HSE predicts that germanium diselenide (I4̄2d, No. 122) (at 4 GPa) has an electron effective mass of 0.40 m_e.
LDA predicts that Fe₃Ta₂Nb (P4/mmm, No. 123) has a lowest optical phonon at the zone centre (negative if imaginary) of 73.53 cm⁻¹.
r²SCAN predicts that Au2CdPbS4 (Pmn21) has an electron effective mass of 0.58 m_e.
rVV10 gives C4H10Se (P1) (+1% biaxial strain in the (010) plane) (remark: doubtful) an electron effective mass of 0.94 m_e.
LDA gives MnSbS₂Br (C2/m, No. 12) (-3% biaxial strain in the (001) plane, other dimensions held) a magnetic moment of 1.00 μB/atom.
r²SCAN predicts that Ni₃Pt₄Pd (I4/mmm, No. 139) (+0.5% biaxial strain in the (110) plane) (remark: doubtful) has an energy relative to the unstrained cell of 0.857 meV/atom and a mean in-plane stress, positive in tension of 1.969 GPa.
MS0 predicts that VNb₄B₆ (Cmmm, No. 65) (remark: doubtful: it includes the strain energy of another functional's geometry) has a formation energy of -0.70 eV/atom.
r²SCAN+rVV10 gives AlB₂N₃ (C2/m, No. 12) (at 0.5 GPa) a lattice constant a of 13.57 Å, a lattice constant b of 2.659 Å, a lattice constant c of 8.059 Å, a density of 2.472 g/cm³, a mean distance to the nearest neighbour of 1.486 Å and a shortest distance from N to its first shell of neighbours of 1.409 Å.
PET-MAD-S 1.6+D3(BJ) (machine-learned potential) gives TeAsI (P3m1) a volume of 32.0 Å³/atom.
PBEsol+SOC predicts that Au₇CoSi₂ (I4/mmm, No. 139) (on the lattice of CoPt7Si2) (remark: doubtful) has a density of states within about 0.2 eV of the Fermi level of 0.770 states/eV per atom.
r²SCAN gives SnPbAl₂Rb₂ (P4mm, No. 99) (on the lattice of Rb2In2PbSn) (remark: doubtful) a reflectance at 589 nm of 44.95 % and an extinction coefficient at 589 nm of 2.413.
MACE-MPA-0 (machine-learned potential) predicts that LuAsO₃ (R3m, No. 160) has a bulk modulus of 79 GPa.
GGA-PBEsol gives Li₂Ba₂AsBi (Amm2, No. 38) a hole mass (harmonic mean over directions) of 0.189 m_e and an energy relative to the P-6m2 order of -0.402 meV/atom.
HSE gives ordered SrHf₀.₅Zr₀.₅F₆ (C222, No. 21) (on the lattice of Ba2HfZrF12) a computed smallest direct gap of 8.672 eV.
r²SCAN predicts that trimanganese silicide (Pm3̄n, No. 223) (at 6 GPa) has a magnetic moment of 1.19 μB/atom.
GGA-PBEsol predicts that Mo₃TiN₄ (P2/m, No. 10) (+4.5% biaxial strain in the (001) plane, other dimensions held) has a density of states within about 0.2 eV of the Fermi level of 0.497 states/eV per atom, an energy relative to the unstrained cell of 86.67 meV/atom and a mean in-plane stress, positive in tension of 28.82 GPa.
GGA-PBEsol gives Cr₂CaO₅ (P2₁/m, No. 11) (on the lattice of SrCr2O5) a mean distance to the nearest neighbour of 1.838 Å and a mean distance from the Ca site to its 8 nearest neighbours of 2.544 Å.
r²SCAN predicts that Rh5Cu (P-3m1) has a density of states within about 0.2 eV of the Fermi level of 1.126 states/eV per atom.
rigid-ion Morse (force field) predicts that bunsenite (nickel oxide) (+0.8% biaxial strain in the (001) plane) (remark: not the ground state) has a volume of 9.3 Å³/atom. When unstrained NiO (Fm-3m) is measured, the volume is 9.12 Å³/atom (diffraction).
vdW-DF2 gives aluminum diboride (P6/mmm, No. 191) a bulk modulus of 162 GPa. Experiment gives AlB2 (P6/mmm) a bulk modulus of 170 GPa.
r²SCAN+D3(BJ) gives C16H10ZnN4O2 (P-1) (remark: doubtful: it relaxed to a cell whose proportions differ from the given one's by over 8%) a formation energy of -0.14 eV/atom.
SevenNet-0 (machine-learned potential) predicts that In8As7Sb (P-4m2) (+3.6% biaxial strain in the (001) plane, other dimensions held) has an energy relative to the unstrained cell of 20.16 meV/atom and a mean in-plane stress, positive in tension of 2.765 GPa.
HSE06+D3 gives ScInTe3 (Cmc21) (-3% uniaxial strain along [100]) a computed band gap of 1.04 eV.
r²SCAN+D3(BJ) gives ScIn3Se4Te2 (Cm) (on the lattice of ScSb3Se4Te2) (remark: doubtful) an electron effective mass of 0.13 m_e.
LDA predicts that O'3-NaNiO2 (C2/m) (-0.75% biaxial strain in the (001) plane) has a magnetic moment of 0.25 μB/atom.
LDA gives LiMg₇ (P6̄m2, No. 187) a formation energy of -0.02 eV/atom.
HSE predicts that cadmium zirconate (Pnma, No. 62) has a computed band gap of 4.11 eV.
WC gives IrCo3 (Pm-3m) (on the lattice of IrPd3) a magnetic moment of 1.67 μB/atom.
GGA-PBEsol gives LuIrAl (P-62m) a volume of 18.0 Å³/atom.
SevenNet-l3i5+D3(BJ) (machine-learned potential) predicts that LuScO₃ (R3̄c, No. 167) has a formation energy of -3.47 eV/atom.
r²SCAN predicts that TaWMo4CuIr (Pmm2) (+3% biaxial strain in the (010) plane) has a volume of 16.0 Å³/atom.
HSE predicts that Hf₂CSb (P6₃/mmc, No. 194) has a volume of 17.3 Å³/atom.